| Formula | Space group | System | Functional | Remark | Result | measured |
|---|---|---|---|---|---|---|
| cubic In<sub>2</sub>Mn<sub>2</sub>O<sub>7</sub> | Fd-3m | magnetic ordering: ferromagnetic | PBE+U | - | computed VBM–CBM gap 1.5 eV | - |
| tetragonal InGaPAs | P-4m2 | +1.5% biaxial (001) strain at constant perpendicular cell length | GFN1-xTB (tight binding) | - | strain energy per atom 4.728 meV atom⁻¹; mean biaxial stress (tension positive) 1.990 GPa | - |
| KNaWCl6 | F-43m | - | WC | - | cell volume per atom 24 A^3/atom | - |
| hexagonal ScCrInC | P-6m2 | in the ScNbInC lattice | DFT-PBEsol | - | net magnetization 0.4 μB/atom | - |
| rhombohedral NaNbS<sub>3</sub> | R3c | - | DFT-PBE | - | electron effective mass 0.52 m₀ | - |
| trigonal TiSn<sub>2</sub>S<sub>5</sub>Se | P3m1 | uniaxial strain ε = +2.25% along [0001] | rev-vdW-DF2 | - | strain energy per atom 0.699 meV atom⁻¹; σ (uniaxial, tension positive) 0.560 GPa | - |
| tetragonal ScZnTlC<sub>2</sub> | P-4m2 | P = 10 GPa | DFT-PBE | - | cell volume per atom 15 A^3/atom | - |
| monoclinic InGa<sub>3</sub>Al<sub>2</sub>N<sub>6</sub> | Cm | - | HSE06@PBE | - | computed VBM–CBM gap 3.1 eV | - |
| orthorhombic HgMg<sub>3</sub>S<sub>2</sub>Se<sub>2</sub> | Pmm2 | - | PET-MAD-S 1.6+D3(BJ) (machine-learned potential) | without LO-TO splitting | highest phonon wavenumber at q = 0 (without LO–TO splitting) 370 cm^-1 | - |
| orthorhombic RbNbO<sub>3</sub> | Amm2 | in the KNbO<sub>3</sub> lattice | DFT-PBEsol | - | computed VBM–CBM gap 1.9 eV | - |
| SnSe | - | two-dimensional (2D) nanosheet | DFT-PBE | doubtful | valence band maximum below the vacuum level 5.4 eV | - |
| β-Co | - | - | DFT (LDA) | - | second-order elastic constant C<sub>12</sub> 210.5 GPa; second-order elastic constant C<sub>44</sub> 167.9 GPa; largest single-site spin moment (m<sub>max</sub>) 1.651 μ_B; Poisson's ratio (Voigt–Reuss–Hill average) 0.300; aggregate compressional wave velocity V<sub>P</sub> 6.595 km/s; transverse sound velocity v<sub>t</sub> of the polycrystalline aggregate 3.528 km/s | C12 160 GPa (298 K), C44 92 GPa (298 K), Poisson's ratio 0.337 (β (fcc), 298 K); Co (P63/mmc): longitudinal speed of sound 5.88 km/s (293 K); Co (cubic close-packed (fcc), nanocrystalline, Fm-3m): ordered moment 1.8 μB (film, 21.6 nm, for Co, 300 K, SQUID magnetometry); Co (hcp, P63/mmc): transverse speed of sound 3037 m/s, or 3.037 km/s (polycrystal) |
| hexagonal VMoSe<sub>4</sub> | P-6m2 | in the NbMoSe<sub>4</sub> lattice | DFT (LDA) | - | electronic density of states near the Fermi level (within about 0.2 eV) 0.378 states/eV per atom; spin polarisation near the Fermi level -29.27 %; largest single-site spin moment (m<sub>max</sub>) 0.687 μ_B | - |
| rutile GeO2 | P42/mnm | - | optB88-vdW | - | lowest ω<sub>opt</sub>(Γ) (< 0 if imaginary) 173.4 cm^-1 | - |
| cubic Cs<sub>2</sub>CuYCl<sub>6</sub> | Fm-3m | - | rev-vdW-DF2 | - | cell volume per atom 28 A^3/atom | - |
| wurtzite AlN | - | +0.5% (0001) biaxial strain | MEAM (force field) | - | cell volume per atom 10 A^3/atom | unstrained AlN (P63mc): volume 10.43 Å³/atom (diffraction) |
| trigonal Cr<sub>3</sub>TaCN<sub>3</sub> | P3m1 | - | PET-MAD-S 1.6 (machine-learned potential) | without LO-TO splitting | highest phonon wavenumber at q = 0 (without LO–TO splitting) 721 cm^-1 | - |
| WC-type NbN | - | - | DFT-PBEsol | - | cell volume per atom 11 A^3/atom | volume 10.44 Å³/atom (diffraction) |
| NiAgCu2 | P4mm | - | DFT-PBEsol | doubtful | electronic density of states near the Fermi level (within about 0.2 eV) 0.546 states/eV per atom | - |
| monoclinic MgCd<sub>4</sub>O<sub>5</sub> | Cm | - | AM05 | - | computed VBM–CBM gap 0.2 eV | - |
| Co4Rh3Al7 | P3m1 | - | SevenNet-l3i5 (machine-learned potential) | - | compression modulus 147 GPa | - |
| monoclinic MgZnW<sub>2</sub>O<sub>8</sub> | P2 | uniaxial strain ε = -1.2% along [001] | HSE06@PBE | - | computed VBM–CBM gap 5.0 eV | - |
| tetragonal Co<sub>4</sub>HfZrSi<sub>4</sub> | P4/mmm | - | DFT-r2SCAN | - | electronic density of states near the Fermi level (within about 0.2 eV) 0.447 states/eV per atom | - |
| orthorhombic Pd<sub>3</sub>Ag<sub>3</sub>Sn<sub>2</sub> | Pmm2 | - | DFT-PBEsol | - | density 10.93 g/cc; average nearest-neighbor distance ⟨d<sub>NN</sub>⟩ 2.839 angstrom; lattice constant a 4.618 angstrom; lattice parameter b 5.821 angstrom; unit-cell edge length c 4.974 angstrom; average nearest-neighbor distance at the 12-coordinate Pd site 2.868 angstrom | - |